First-principles data

[PET-OMat-S (machine-learned potential)] Ni3Ge4 in C2/m: volume = 14.4 Å³ per atom
[rVV10] BiSbTe3 in Pmn21, #31: volume = 35.7 Å³ per atom
[SevenNet-0 (machine-learned potential)] AgCuGa2Se4 in I-4, #82: volume = 24.2 Å³ per atom
[PET-OMAD-S (machine-learned potential)] Tl3AsSe3 in R3m: volume = 27.8 Å³ per atom; vs observed: volume = 28.50 Å³/atom (diffraction)
[PBEsol] ordered BeGeP0.5SbAs0.5 in P1, #1: volume = 21.5 Å³ per atom
[r2SCAN] Ba6Ge4InZn3 in C2, #5: volume = 32.0 Å³ per atom
[r2SCAN] ordered BaMo0.5W2.5Se3 in Pm, #6: volume = 22.9 Å³ per atom
[EAM (force field)] Fe5NiPt4 in Pmmm, #47: volume = 12.5 Å³ per atom
[PBEsol] As2CuMn2O8 in P-1, #2: volume = 12.5 Å³ per atom
[r2SCAN+rVV10] NaCl-type MgSe: volume = 20.2 Å³ per atom
[PET-OMat-S (machine-learned potential)] Br4Cl2MnTl2 in I4/mmm, #139: volume = 30.3 Å³ per atom
[PBEsol] C3Ge3SiSn in Cm, #8: volume = 14.8 Å³ per atom
[optB88-vdW] HfZrW4 in F-43m: volume = 18.4 Å³ per atom
[HSE12] Co2CdSi in Cmmm: volume = 12.2 Å³ per atom
[r2SCAN+D3(BJ)] Hf3S4Se4V in Pm, #6: volume = 22.4 Å³ per atom
[PET-OMat-S (machine-learned potential)] MoNi2Zn in P4/mmm, #123: volume = 12.6 Å³ per atom